ZrTaN2 (P-3m1) was studied in GGA-PBEsol, where its formation energy from the elements equals -1.33 eV atom⁻¹. Within GGA-PBEsol, rhombohedral ordered Ge₁.₅Si₁.₅N₄ (R3) is found to have a CBM effective mass of 0.36 m0. tetragonal ordered Ge₀.₅Si₀.₅O₂ (I4₁md) (uniaxial [110] strain of -0.5%) was studied in GGA-PBEsol, where its CBM effective mass equals 0.34 m0. trigonal Ge₂Ti₂Te₅ (P3̄m1) (uniaxial [112̄0] strain of +1%) was studied in rev-vdW-DF2, where its average volume per atom equals 26.0 Å³ per atom. Within HSE06@PBE, tetragonal K₂NaBiF₆ (P4/mmm) (at a pressure of 3 GPa) is found to have a theoretical minimum direct energy gap of 4.384 eV. Within GGA-PBEsol, orthorhombic BaPbZr₂O₆ (Pmm2) is found to have a formation energy from the elements of -2.94 eV atom⁻¹. Within optB88-vdW, WC-type NbN (P-6m2) (+1% biaxial strain in the (0001) plane) is found to have a softest optical mode frequency at q = 0 (negative if unstable) of 498.8 1/cm. Within PBE+rVV10L, TlSrHg2 (Fm-3m) is found to have an average volume per atom of 28.1 Å³ per atom. rhombohedral In₂GaAlO₆ (R3) (biaxially strained by +3% in the (112̄0) plane) was studied in GGA-PBEsol, where its strain energy equals 17.20 meV per atom and its mean in-plane stress σ∥ (positive = tensile) equals 8.370 GPa. Within GGA-PBE, a sheet of NbTe2 is found to have a DOS within ~0.2 eV of EF of 0.733 states/eV per atom. HgBe3S3Se (P3m1) was studied in GGA-PBEsol, where its CBM effective mass equals 0.29 m0. Within GGA-PBEsol, SnHgSeTe (Pmm2) (+3% uniaxial strain along [010]) is found to have a DOS within ~0.2 eV of EF of 0.241 states/eV per atom, a Fermi velocity averaged over the Fermi surface of 7.367 10⁵ m/s, a strain energy of 5.723 meV per atom and a uniaxial normal stress (compression negative) of 2.358 GPa. monoclinic Sr₂GdBiO₆ (P2₁/c) was studied in PBE+U, where its formation energy from the elements equals -2.82 eV atom⁻¹. Within GGA-PBEsol, RuIr (P-6m2) (-0.5% biaxial strain in the (10-10) plane) is found to have a c of 4.285 Å, a density ρ of 17.93 g/cm^3, a mean nearest-neighbor separation of 2.650 Å, a shortest Ir–X distance (X in the first shell) of 2.650 Å, a first-shell Ir bond distance (max.) of 2.711 Å and a lattice strain perpendicular to the (101̄0) planes of 0.317 %. Fe2CoNiB4 (Pm) (-2% biaxial strain in the (001) plane) was studied in GGA-PBE, where its magnetic moment per atom equals 0.19 μ_B/atom. Within r2SCAN+rVV10, Hf2TiSe4Te2 (P3m1) (remark: doubtful: it includes the strain energy of another functional's geometry) is found to have a formation energy from the elements of -1.25 eV atom⁻¹. Within MACE-MPA-0 (machine-learned potential), trigonal LaGdO₂S (P3m1) (uniaxial [112̄0] strain of -1.5%) is found to have a strain energy of 1.653 meV per atom and a uniaxial normal stress (compression negative) of -1.900 GPa. monoclinic Sn₂GeSiO₈ (C2) (ε_biax = +1.5% in the (100) plane, all other strains zero) was studied in SevenNet-0 (machine-learned potential), where its strain energy equals 0.607 meV per atom and its mean in-plane stress σ∥ (positive = tensile) equals 0.361 GPa. orthorhombic Ni₄AuCuSn₂ (Amm2) (uniaxial [100] strain of -0.5%) was studied in GGA-PBEsol, where its a equals 4.284 Å, its lattice constant b equals 5.659 Å, its c equals 8.973 Å, its density ρ equals 11.19 g/cm^3, its mean nearest-neighbor separation equals 2.564 Å and its shortest Cu–X distance (X in the first shell) equals 2.548 Å. In the lab, unstrained SnO2 (P42/mnm) shows a volume of 11.92 Å³/atom (diffraction). rutile stannic oxide (P4₂/mnm) (biaxially strained by +0.75% in the (110) plane) was studied in GGA-PBEsol, where its average volume per atom equals 12.4 Å³ per atom. Within GGA-PBEsol, rock-salt aluminium phosphide (Fm3̄m) is found to have an average volume per atom of 16.0 Å³ per atom. Within PET-OMat-S (machine-learned potential), cubic Nb₄CN₃ (Pm3̄m) is found to have a shear modulus (VRH average) of 112.9 GPa, an E_Hill of 297.9 GPa, a C11 of 567.8 GPa, a C12 of 129.0 GPa, a C44 of 69.87 GPa and a ν_VRH of 0.320. hexagonal Cu₂BiSb (P6̄m2) (biaxially strained by -1% in the (0001) plane) was studied in GGA-PBE, where its average volume per atom equals 20.6 Å³ per atom. Within GGA-PBE, Cd2CuO3 (Immm) (+1% biaxial strain in the (100) plane, other dimensions held) is found to have a DOS within ~0.2 eV of EF of 0.140 states/eV per atom.